Simulation summary

rhombohedral HfZr2GeSe8 (R3m, rhombohedral) (under an applied pressure of 4 GPa) was studied in GGA-PBEsol, where its cell volume per atom equals 20 Å³ per atom.
trigonal GeTi3C3Sn (P3m1, trigonal) was studied in rVV10, where its cell volume per atom equals 16 Å³ per atom.
orthorhombic HfSi2O6 (C222, orthorhombic) (under an applied pressure of 2 GPa) was studied in DFT-LDA, where its cell volume per atom equals 16 Å³ per atom.
GaAlN2 (P3m1) (at 0.5 GPa) was studied in vdW-DF2, where its cell volume per atom equals 12 Å³ per atom.
Within PET-MAD-S 1.6 (machine-learned potential), trigonal CdSiAs2 (P3m1, trigonal) (under an applied pressure of 1 GPa) is found to have a cell volume per atom of 24 Å³ per atom.
trigonal TaSi4C3Ge2 (P3m1, trigonal) was studied in GFN1-xTB (tight binding), where its cell volume per atom equals 15 Å³ per atom.
Within PET-OMat-S+D3(BJ) (machine-learned potential), Rb2AgInCl6 double perovskite (ε_biax = -1.5% in the (001) plane) is found to have a cell volume per atom of 28 Å³ per atom.
Within GGA-PBE, alpha-GeTe is found to have a cell volume per atom of 28 Å³ per atom. Measurements on GeTe (Fm-3m) find a volume of 27.16 Å³/atom (diffraction).
tetragonal Zr3GeO8 (I-42m, tetragonal) (ε_biax = +0.8% in the (001) plane) was studied in PET-OMat-S+D3(BJ) (machine-learned potential), where its cell volume per atom equals 11 Å³ per atom. In experiments on unstrained Zr3GeO8 (I-42m), the volume is 10.91 Å³/atom (diffraction).
tetragonal PbAl2HfO6 (P4/mmm, tetragonal) (under an applied pressure of 2 GPa) was studied in RPBE, where its cell volume per atom equals 11 Å³ per atom.
monoclinic In2Ga3Al3N8 (Pm, monoclinic) (60% unlike-species pairs, Pm ordering) was studied in r²SCAN, where its cell volume per atom equals 12 Å³ per atom.
Within rev-vdW-DF2, tetragonal CuSn5O6 (P4mm, tetragonal) is found to have a cell volume per atom of 17 Å³ per atom.